DFT results

compound	symmetry	case	functional	theoretical band gap [eV]	experiment
lithium orthoniobate	I4/mmm	9 GPa	DFT-PBEsol	1.13	-
Y₂Se₂Te	Immm	-	HSE12	2.49	-
TaCoRh	C2/m	-	optB86b-vdW	0.00	-
AuFeI4	I-4	on the lattice of AgFeI4	DFT-PBEsol	0.00	-
Cu₂CdGeS₂Se₂	Fmm2	(001) biaxial strain, ε = -1.2%	DFT (r2SCAN)	0.50	-
boron monosulfide	P3̄m1	lattice fixed to that of BSe	HSE06+D3	2.76	unstrained BS (rhombohedral layered r-BS, R-3m): band gap = 3.1 eV (powder, 300 K, UV-visible absorption spectroscopy)
Cd2STe	R3m	-	PBEsol+U	0.00	-
In₂Ni₂BiSb	P4̄m2	-	HSEsol	0.00	-
Ti₃Ru₄Pt	Pmmm	-	hybrid DFT (HSE06)	0.00	-
Mo2ZrN	Cmmm	-	rev-vdW-DF2	0.00	-
ordered In₀.₅Ga₀.₅N	Pmc2₁	-	hybrid DFT (HSE06)	1.61	In0.5Ga0.5N (alloy, wurtzite, P63mc): band gap = 1.75 eV (film, 295 K, optical absorption)
Hf₂PdIn	P4/mmm	lattice fixed to that of Hf₂CuIn	HISS	0.00	-
CuAg₃	Pm3̄m	lattice fixed to that of PdAg₃	hybrid DFT (HSE06)	0.00	-
TiSi₃C₄	P3m1	+1.6% axial strain in the [11̄00] direction	hybrid DFT (HSE06)	1.67	-
Na₃Eu₂BiS₆	C2/m	-	r²SCAN+SOC	0.00	-
MgCu₂VTe₄	I4̄2m	lattice fixed to that of MgCu₂SnTe₄	PBEsol+DMFT	0.00	-